[HSEsol] In₂NP, (100) slab, with a thickness of about 8 Å, orientation given in the ordered crystal's own axes: electron affinity = 4.28 eV
[PET-OMAD-S (machine-learned potential)] Al₄AsP₃ in #215: shear modulus (Hill average) = 40.51 GPa, Young's modulus (Hill average) = 103.7 GPa, highest zone-centre vibration of the computed cell = 419.5 cm⁻¹, energy of mixing from AlP and AlAs in the F-43m structure = 4.045 meV/atom, Poisson's ratio (Hill average) = 0.280, Vickers hardness (empirical estimate) = 6.117 GPa
[PBEsol] Ga₃PAsSb in #156, neutral P monovacancy (V_P), periodic cell with 24 atoms: theoretical gap between filled and empty levels = 0.000 eV
[MACE-MPA-0+D3(BJ) (machine-learned potential)] Nb₄As₃P in #5, W atom occupying a Nb lattice site (W_Nb) (site 1 of 3), 1 in every 16 substituted: substitution energy = 1.45 eV
[PBEsol] anti-Ruddlesden–Popper Ca₄As₂O, (100) surface plane, 6.7 Å thick film: work function = 3.24 eV
[WC] Cu3Sn in P63/mmc, Pb substituting for Sn, 16.7% Pb: density of states within about 0.4 eV of the Fermi level = 0.262 states/eV per atom
[PBEsol] Fe₃Co₂Ni in #123, (110) surface plane, 6.0 Å thick film: work function = 4.96 eV
[PBEsol] niobium disulfide in #186: density of states within about 0.2 eV of the Fermi level = 0.556 states/eV per atom
[MACE-MPA-0 (machine-learned potential)] K6MgO4 in P63mc, neutral Li interstitial, 44-atom cell, from the pure elements: formation energy = 0.22 eV
[PBE] FeCo₃B₂ in #42, (110) surface plane, 7.3 Å thick film: density of states within about 0.2 eV of the Fermi level = 0.914 states/eV per atom, spin polarisation near the Fermi level = -53.65 %, largest spin moment on one atom = 2.556 μB
[r²SCAN] NiRu₃Al₄ in #229: shear modulus (Hill average) = 123.5 GPa, Young's modulus (Hill average) = 309.9 GPa, highest zone-centre vibration of the computed cell = 381.1 cm⁻¹, energy of mixing from RuAl and NiAl in the Pm-3m structure = -51.06 meV/atom, Poisson's ratio (Hill average) = 0.255, longitudinal speed of sound in a polycrystal = 7.046 km/s
[Stillinger-Weber (force field)] Cd₃Hg₂SeTe₄ in #119: bulk modulus = 44 GPa
[PBE] Re₂CrMoO₁₂ in #139: formation energy = -1.69 eV per atom
[PBE+D3(BJ)] indium monosulfide in #12: volume = 23.0 Å³ per atom; vs expt.: InS (Pnnm): volume 23.29 Å³/atom (diffraction)
[PBEsol] C54 TiSi2 in Fddd: density of states within about 0.2 eV of the Fermi level = 0.370 states/eV per atom
[PW91] lutetium nickel borocarbide in #139, (100) surface plane, 3.4 Å thick film (remark: doubtful: it includes the strain energy of another functional's geometry): surface energy = 2.13 J/m²